crystal & space group & case & theory & calculated bandgap energy [eV] & measured \\
\hline
ScInN2 & P4/mmm & +2.4% uniaxial strain along [110] & DFT-HSE06 & 1.27 & - \\
rhombohedral double perovskite Ba$_{2}$BiTaO$_{6}$ & - & (0001) plane strained biaxially by -3%, remaining dimensions unchanged & HSE06@PBE & 3.62 & Ba2BiTaO6 (R-3): band gap 3.2 eV (film, 40 nm, optical absorption) \\